{"formula": "LaSc(AsO4)2", "sg": "P-3m1", "xc": "HSE06", "calculated band gap [eV]": 5.66}
{"formula": "Tl₃LaY₂S₆", "sg": "C2/m", "xc": "HSE06", "calculated band gap [eV]": 2.30}
{"formula": "NaPbMnBr₅", "sg": "C2/c", "xc": "HSE06", "calculated band gap [eV]": 4.10}
{"formula": "CsBeTiTe3", "sg": "P21/m", "xc": "HSE06", "calculated band gap [eV]": 0.86}
{"formula": "magnesium tungsten oxide", "sg": "C2/c", "measured": "MgWO4 (wolframite, monoclinic, P2/c): band gap = 4.06 eV", "xc": "HSE06", "calculated band gap [eV]": 5.32}
{"formula": "SrF", "sg": "Fddd", "xc": "HSE06", "calculated band gap [eV]": 0.00}
{"formula": "C₁₈H₁₀S₂", "sg": "P2₁/c", "xc": "r2SCAN+rVV10", "calculated band gap [eV]": 2.36}
{"formula": "C₂₆H₃₄I₂N₆Ni", "sg": "P1̄", "xc": "HSE06", "calculated band gap [eV]": 3.56}
{"formula": "VAt₂", "sg": "P3̄m1", "xc": "HSE06", "calculated band gap [eV]": 3.37}
{"formula": "Sm₃TbO₆", "sg": "R3̄", "xc": "HSE06", "remark": "4f levels left out", "calculated band gap [eV]": 5.43}
{"formula": "Cd2V2O7", "sg": "C2/m", "xc": "HSE06", "calculated band gap [eV]": 3.95}
{"formula": "ammonium hexachloroplatinate(IV)", "sg": "Fm3̄m", "xc": "HSE06", "calculated band gap [eV]": 3.02}
{"formula": "lautarite calcium iodate", "sg": "P2₁/c", "xc": "HSE06", "calculated band gap [eV]": 5.10}
{"formula": "europium oxide fluoride", "sg": "P4/nmm", "xc": "HSE06", "calculated band gap [eV]": 3.04}
{"formula": "NaLuFeO₃", "sg": "Cmcm", "xc": "HSE06", "calculated band gap [eV]": 2.40}
{"formula": "RaAl₂(CO₃)₂(OH)₄·3H₂O", "sg": "P1̄", "xc": "r2SCAN+rVV10", "calculated band gap [eV]": 5.90}